According to mBEEF, CaLa2Pt3 (P4/mmm) has a density of states within about 0.4 eV of the Fermi level of 0.486 states/eV per atom.
According to HSE, Mg3Cu3S4Te2 (P3m1, #156) has a density of states within about 0.4 eV of the Fermi level of 0.445 states/eV per atom.
According to GGA-PBEsol, Ta2ZrN3 (P-62c, #190) has a density of states within about 0.4 eV of the Fermi level of 0.252 states/eV per atom, a shear modulus (Hill average) of 169.8 GPa, a Young's modulus (Hill average) of 425.4 GPa, an elastic constant C11 of 498.0 GPa, an elastic constant C12 of 205.6 GPa and an elastic constant C13 of 139.9 GPa.
At the PBEsol+SOC level, Co4AlInGaGe (Pmm2, #25) shows a density of states within about 0.4 eV of the Fermi level of 0.603 states/eV per atom, a largest spin moment on one atom of 0.604 μB and a largest orbital moment on one atom, in size of 0.030 μB.
At the OFR2 level, manganese diboride (MnB2) (P63/mmc, #194) shows a density of states within about 0.4 eV of the Fermi level of 0.492 states/eV per atom, a spin polarisation near the Fermi level of 37.38 % and a largest spin moment on one atom of 0.901 μB. Measurements on MnB2 (P6/mmm) find an ordered moment of 2.6 μB (for Mn, by neutron diffraction).
At the r²SCAN level, SrCaRu2SiGe (P4mm, #99) shows a density of states within about 0.4 eV of the Fermi level of 0.384 states/eV per atom, a highest zone-centre vibration of the computed cell of 370.4 cm⁻¹ and an energy of mixing from SrCaRu2Ge2 and SrCaRu2Si2 in the P4mm structure of -4.358 meV/atom.
According to HSE, Hf6MoWCo4 (I4/mmm) (on the lattice of Al6MoWCo4) has a density of states within about 0.4 eV of the Fermi level of 0.635 states/eV per atom.
According to r2SCAN+SOC, SrCa3N4H2 (P1) has a density of states within about 0.4 eV of the Fermi level of 0.343 states/eV per atom.
At the r²SCAN level, Ta2TiCo9 (P-3m1, #164) (ε_biax = +1.5% in the (0001) plane) shows a density of states within about 0.4 eV of the Fermi level of 0.938 states/eV per atom, an energy relative to the unstrained cell of 8.935 meV/atom and a mean in-plane stress, positive in tension of 7.994 GPa.
At the SCAN level, W2GeSi3 (P4/mmm) shows a density of states within about 0.4 eV of the Fermi level of 0.129 states/eV per atom.
At the r2SCAN+SOC level, Lu3Ru2In (P4/mmm, #123) shows a density of states within about 0.4 eV of the Fermi level of 0.452 states/eV per atom.
At the optB88-vdW level, CuBSe2 (C2/m, #12) shows a density of states within about 0.4 eV of the Fermi level of 0.226 states/eV per atom.
At the HSE level, Hf2TaNbSiGe (C2/c, #15) shows a density of states within about 0.4 eV of the Fermi level of 0.359 states/eV per atom and an energy of mixing from Hf2TaNbGe2 and Hf2TaNbSi2 in the Immm structure of 0.49 meV/atom.
According to r²SCAN, Pd10CoNi (I4/mmm, #139) has a density of states within about 0.4 eV of the Fermi level of 1.128 states/eV per atom, a spin polarisation near the Fermi level of -45.86 % and a largest spin moment on one atom of 2.361 μB.
At the HSE level, CrMoSi4C6 (P3m1, #156) shows a density of states within about 0.4 eV of the Fermi level of 0.132 states/eV per atom, a spin polarisation near the Fermi level of 23.28 % and a largest spin moment on one atom of 2.134 μB.
According to DFT-LDA, PdAgO2 (Pmmm, #47) has a density of states within about 0.4 eV of the Fermi level of 0.402 states/eV per atom.
At the DFT-LDA level, CrMoAu10 (C2/m, #12) (remark: doubtful) shows a density of states within about 0.4 eV of the Fermi level of 0.625 states/eV per atom, a spin polarisation near the Fermi level of 14.89 % and a largest spin moment on one atom of 3.791 μB.
At the HSE level, MoS2 (R-3m) shows a density of states within about 0.4 eV of the Fermi level of 0.321 states/eV per atom.
At the r²SCAN level, Ti2FeAl3 (R-3m, #166) shows a density of states within about 0.4 eV of the Fermi level of 0.767 states/eV per atom, a spin polarisation near the Fermi level of 9.55 %, a highest zone-centre vibration of the computed cell of 558.1 cm⁻¹ and a largest spin moment on one atom of 2.415 μB.
According to HSE, RhAu (Fddd, #70) has a density of states within about 0.4 eV of the Fermi level of 0.478 states/eV per atom, a spin polarisation near the Fermi level of -53.33 % and a largest spin moment on one atom of 1.216 μB.
At the vdW-DF-cx level, L12 Pd3Cu shows a density of states within about 0.4 eV of the Fermi level of 0.996 states/eV per atom.
According to rev-vdW-DF2, Hf2ZrTi3N6 (C2/m, #12) (+1.6% [100] uniaxial strain) has a density of states within about 0.4 eV of the Fermi level of 0.402 states/eV per atom.
According to LAK, MgTiRuIr (Imm2) has a density of states within about 0.4 eV of the Fermi level of 0.624 states/eV per atom.
According to HSE06+D3(BJ), Re4S5Se3 (P3m1, #156) has a density of states within about 0.4 eV of the Fermi level of 0.574 states/eV per atom.